ThOsCl [P4/nmm] was studied in r2SCAN+rVV10, where its volume equals 23.0 Å³ per atom.
Within r2SCAN+rVV10, CrNa2F4 [P21/c, no. 14] is found to have a net magnetic moment of 0.57 μB per atom.
Nb7C3Te8 [P-3m1, no. 164] was studied in PBE, where its net magnetic moment equals 0.00 μB per atom.
Within r²SCAN, AlWTi2 [Cmcm, no. 63] is found to have a formation energy of -0.29 eV per atom.
MoB2O6 [Pmn21, no. 31] was studied in r2SCAN+U, where its net magnetic moment equals 0.00 μB per atom.
Cu2CaO4 [I41/a, no. 88] was studied in PBEsol, where its formation energy equals -1.37 eV per atom.
Within r2SCAN+rVV10, potassium dodecahydrododecaborate (K2B12H12) [Fm-3, no. 202] is found to have a net magnetic moment of 0.00 μB per atom.
Within r2SCAN+rVV10, magnesium fluorosilicate (MgSiF6) [R-3, no. 148] is found to have a bulk modulus of 32 GPa.
Cs2KCeF6 [Fm-3m] was studied in r²SCAN, where its bulk modulus equals 32 GPa.
NiCoMn2Sb2 [P-4m2, no. 115] was studied in PBE, where its formation energy equals -0.12 eV per atom.
strontium azide (Sr(N3)2) [Fddd, no. 70] was studied in HSE06, where its calculated least direct gap equals 5.04 eV.
aluminum tetraoxycarbide (Al4CO4) [Cc, no. 9] was studied in r²SCAN, where its formation energy equals -2.49 eV per atom. Experimentally, Al4CO4 (Cmc21) has a formation enthalpy of -2303 kJ/mol (powder, 298.15 K, vapour pressure measurements).